Calculated properties

TiMo2S3Se3 in Cm
functional: HSE06+D3
average layer spacing d_avg: 6.306 Å

ThPtAl in P-62m
functional: DFT (PBEsol)
atomic volume: 20.8 Å³ per atom

HfTiO4 in I41md
functional: SevenNet-l3i5 (machine-learned potential)
formation enthalpy: -3.26 eV per atom
experiment: HfTiO4 (orthorhombic alpha-PbO2 type, disordered, Pbcn): formation enthalpy = -2034 kJ/mol (powder, 298 K, oxide-melt solution calorimetry with tabulated oxide enthalpies)

AuAsTe in C2/m, (100) face, thickness t = 5.9 Å
functional: r2SCAN+rVV10
remark: doubtful
electronic DOS in a window of about ±0.2 eV centered on the Fermi energy: 0.397 states/eV per atom

Pt2Pd5 in C2/m, (001) face, thickness t = 18.2 Å
functional: EAM (force field)
surface energy: 1.79 J/m^2

Pb6S2SeTe3 in C2/m, (010) surface, 19.7 Å film
functional: DFT (PBEsol)
ionization potential: 4.53 eV

ZrSnS4 in Pmc21, atomically thin sheet, thickness of 2 layers
functional: HSE06+D3
theoretical E_gap: 1.19 eV

VHf2TaC4 in R-3m, (11-20) surface, 7.9 Å film
functional: DFT (r2SCAN)
electronic DOS in a window of about ±0.2 eV centered on the Fermi energy: 0.257 states/eV per atom

AuAlSe2 in C2/m
functional: DFT (PBEsol)
bulk elastic modulus: 67 GPa

Al6As5Sb in P3m1, Ti-for-Al substitution (site 6 of 6), 1 of 24 replaced
functional: DFT (PBEsol)
theoretical E_LUMO − E_HOMO: 0.000 eV

Mg3Hf2TaN6 in C2/m, neutral Mg-on-Hf antisite, 36-atom simulation cell
functional: DFT (r2SCAN)
mean outward displacement of first-shell atoms from the defect site: 0.036 Å
displacement d_max of the most displaced host atom: 0.072 Å

BaZnGa2Al in I-4m2, neutral Al interstitial, 25-atom simulation cell
functional: DFT (r2SCAN)
electronic DOS in a window of about ±0.4 eV centered on the Fermi energy: 0.265 states/eV per atom

Mn3BeSe4 in P-43m
functional: hybrid DFT (HSE06)
remark: not the ground state
theoretical E_gap: 2.19 eV

Mg3Zr2 in R-3m, Cd substituting for Mg (next to 9 Mg and 3 Zr), 8.33% Cd
functional: DFT (PBEsol)
electronic DOS in a window of about ±0.4 eV centered on the Fermi energy: 0.802 states/eV per atom

Cu2HgSiS4 in Pmn21, Ti-for-Hg substitution, 1 of 4 replaced
functional: DD-PBE0
theoretical E_LUMO − E_HOMO: 0.663 eV
cell spin magnetic moment: 2 μ_B
maximum spin magnetic moment on a single atom: 1.508 μ_B

AgZnCdAlS4 in I-4
functional: DFT (PBEsol)
CBM effective mass: 0.18 m₀

Ti2Nb2CN3 in C2/m
functional: DFT (r2SCAN)
electronic DOS in a window of about ±0.2 eV centered on the Fermi energy: 0.325 states/eV per atom

Ca3AuSn3Ge2 in P31m, Sc substituting for Ca, 1 in 9
functional: AM05
electronic DOS in a window of about ±0.4 eV centered on the Fermi energy: 0.416 states/eV per atom

beta-BiTaO4, Zn-for-Ta substitution (site 1 of 2), 1 of 4 replaced
functional: DFT (r2SCAN)
cell spin magnetic moment: 1 μ_B
maximum spin magnetic moment on a single atom: 0.190 μ_B

Pb6Se5Te in C2/m
functional: HISS
theoretical E_g (direct): 0.976 eV

Zn7Se5Te2 in R3m, P-for-Se substitution (site 2 of 5), 1 of 15 replaced
functional: DFT (r2SCAN)
substitutional energy: 1.74 eV

KAuI4 in P21/c
functional: DFT (PBEsol)
formation enthalpy: -0.74 eV per atom

La2NTe in P4/nmm, (001) face, thickness t = 9.3 Å
functional: WC
E_vac − E_F: 1.48 eV

KCuH2 in C2/m, (110) face, thickness t = 16.6 Å
functional: hybrid DFT (HSE06)
theoretical E_g (direct): 2.790 eV

Sn2Pt3S2Se8 in P3m1, Br-for-S substitution (next to 3 Pt), 1 of 6 replaced
functional: PET-OMat-S (machine-learned potential)
remark: doubtful: it includes the strain energy of another functional's geometry
substitutional energy: 0.19 eV

Li2NbO3 in C2/m, vanadium-for-Nb substitution, 1 of 6 replaced
functional: DFT (r2SCAN)
cell spin magnetic moment: 2 μ_B

La2Pd2O5 in P42/m, (101) face, thickness t = 8.5 Å
functional: hybrid DFT (HSE06)
ionization potential: 5.37 eV

TiMo3S7Te in P3m1, Ta-for-Mo substitution (site 3 of 3), 1 of 9 replaced
functional: r2SCAN+rVV10
electronic DOS in a window of about ±0.4 eV centered on the Fermi energy: 0.262 states/eV per atom
spin polarization near the Fermi level: 25.50 %
cell spin magnetic moment: 1.86 μ_B
maximum spin magnetic moment on a single atom: 0.457 μ_B

IrCu2Al4 in Cmmm, neutral Cu vacancy, 28-atom cell, from the pure elements
functional: DFT (PBEsol)
formation energy E_f: 0.90 eV

FeAl5 in Pmma, (001) face, thickness t = 13.9 Å
functional: DFT (LDA)
electronic DOS in a window of about ±0.2 eV centered on the Fermi energy: 0.548 states/eV per atom

In5Cl3I2 in C2/m, (010) surface, 9.5 Å film
functional: DFT (LDA)
remark: doubtful: it includes the strain energy of another functional's geometry
surface energy: 0.21 J/m^2

CrTaC2 in P4/mmm
functional: DFT (PBEsol)
longitudinal wave speed c_L in a polycrystal: 7.099 km/s
transverse sound velocity v_t of the polycrystalline aggregate: 4.225 km/s
Debye temperature from elastic wave velocities: 646.6 K